compound, space group, case, lab value, method, calculated E_g [eV]
AlInCdS4, I-4, -, AlInCdS4 (hexagonal): band gap = 3.2 eV, DFT-HSE06, 3.17
SrAl2O4, P21, -, band gap = 6.5 eV, DD-r²SCANH with spin-orbit coupling, 8.01
TlCs4I5, I4, -, -, r²SCAN+rVV10, 3.86
Bi2SeS2, R-3m, -, -, DFT-HSE06, 1.41
hexagonal TiZnO3, -, -, band gap = 3.1 eV, DFT-HSE06, 4.75
defect chalcopyrite HgAl2Se4, I-4, -, -, G0W0 with spin-orbit coupling, 2.81
Rb2In7Bi, P-4m2, -, -, HSE06 with spin-orbit coupling, 0.00
NiGeSb, P2_1/c, -, -, r²SCAN+rVV10, 0.00
Al4Bi2O9, Pbam, start: r²SCAN, -, GW (G0W0 from r²SCAN), 4.87
SF7B, Pnma, -, -, r²SCAN+rVV10, 6.04
Sr4Hf3GeO12, P-1, -, -, DFT-HSE06, 5.88
TaScN2, P6_3/mmc, -, -, r²SCAN+rVV10, 0.00
Ga5CuSe8, P-42m, -, -, r²SCANh, 1.44
MnSnB2O6, R-3, -, -, DFT-HSE06, 4.23
VScO4, P2/c, -, "VScO4 (I41/amd): optical gap = 3.49 eV (77 K, lowest band of the luminescence excitation spectrum)", DD-RSH-CAM, 4.20
N6S5, C2/c, -, -, DFT-HSE06, 3.15